Q: What does HSE06@PBE give for theta-aluminum oxide (under biaxial strain of -0.8% in the (001) plane)?
A: The theoretical electronic band gap is 6.56 eV.
In the lab, unstrained Al2O3 (θ, C2/m) shows a band gap of 7.4 eV.

Q: What does HSE06@PBE give for calcium telluride (CaTe) (space group P6_3/mmc)?
A: The theoretical electronic band gap is 2.84 eV.
Experimentally, CaTe (Fm-3m) has an optical gap of 4.1 eV.

Q: What does PBE0@PBE give for Cd3Zn3S5Se (space group Cm) (under biaxial strain of +0.5% in the (001) plane)?
A: The theoretical electronic band gap is 3.06 eV.

Q: What does HSE06@PBE give for pyrite-type ruthenium disulfide (space group Pa-3) (under uniaxial strain of -1.5% in the [111] direction)?
A: The theoretical electronic band gap is 1.52 eV.
In the lab, unstrained RuS2 (Pa-3) shows a band gap of 1.3 eV (indirect).